Calculated properties

compound & space group & theory & bulk modulus [GPa] & experiment \\
\hline
cobalt arsenide sulfide (CoAsS) & P2₁3, #198 & r²SCAN+rVV10 & 148 & - \\
NiVO₃ (nickel vanadium oxide) & P1̄, #2 & r²SCAN+U & 198 & - \\
tetraindium tritelluride (In₄Te₃) & Pnnm, #58 & PBEsol & 32 & - \\
HfZr5Si4 & P4/m & r2SCAN & 140 & - \\
coesite (silicon(IV) oxide) & - & r2SCAN & 105 & bulk modulus 96 GPa (coesite (monoclinic), single crystal, X-ray diffraction P-V data) \\
Zr-Nb-W compound ZrNb₂W & Fm3̄m, #225 & r2SCAN & 178 & - \\
antiperovskite Er3TlC & Pm-3m & r2SCAN & 90 & - \\
neodymium pyrosilicate (Nd₂Si₂O₇) & C2/m, #12 & r2SCAN & 131 & - \\
NaO & Pm-3m & r2SCAN & 63 & - \\
Sn₂Te₅ (tin telluride) & C2/m, #12 & r2SCAN & 33 & - \\
LaCrSbO₆ & Cc, #9 & r²SCAN+U & 143 & - \\
CdSb₄O₉ & P2/c, #13 & r2SCAN & 89 & - \\